DFT results

With optPBE-vdW, we obtain for tetragonal VAu₃ in I4/mmm (remark: not the ground state) a volume per atom of 17.4 A^3/atom.
Calculations on tetragonal ordered Hg₀.₅Zn₀.₅Te in I4̄2d (under an applied pressure of 4.5 GPa) with hybrid DFT (HSE06) yield a calculated E_g^dir of 1.283 eV.
Calculations on orthorhombic ordered YSc₀.₅In₀.₅N₂ in Cmmm (under an applied pressure of 2.5 GPa) with DFT-PBEsol yield a volume per atom of 13.0 A^3/atom.
When MgWO4 (P2/c) is measured, the highest zone-centre phonon is 916.8 cm⁻¹ (wolframite, single crystal, Raman scattering). Calculations on huanzalaite (MgWO₄) with PET-OMAD-S (machine-learned potential) (remark: without LO-TO splitting) yield an ω_max(Γ) of 896 1/cm.
With hybrid DFT (HSE06), we obtain for monoclinic Ta₂V₄CN₂ in C2 (remark: doubtful: it includes the strain energy of another functional's geometry) a formation energy of -0.90 eV per atom.
Calculations on rhombohedral ordered Mg₀.₄Hg₀.₂Zn₀.₄Se in R3m with B1WC yield a calculated E_g^dir of 1.438 eV.
Calculations on monoclinic ordered Ta₀.₅Nb₀.₅PtAu₄ in C2/m (using the TaNbPt₂Pd₈ cell parameters) with DFT (r2SCAN) yield a lowest zone-center optical phonon frequency (negative if imaginary) of 61.53 1/cm.
With DFT-PBEsol, we obtain for tetragonal Ta₄WTi in P4/mmm a bulk modulus of 201 GPa.
With r²SCAN+SOC, we obtain for Na2ScInCl6 in R3 a volume per atom of 27.0 A^3/atom.
Calculations on Sc2TiN3 in P-3m1 with DFT-PBEsol yield a formation energy of -2.04 eV per atom.
With DFT (r2SCAN), we obtain for rhombohedral B₂AsSb in R3m ((0001) in-plane biaxial strain of +2.4%) a volume per atom of 16.6 A^3/atom.
With PBEsol+SOC, we obtain for MnSb2 in I4/mcm a net spin moment of 1.03 Bohr magnetons per atom.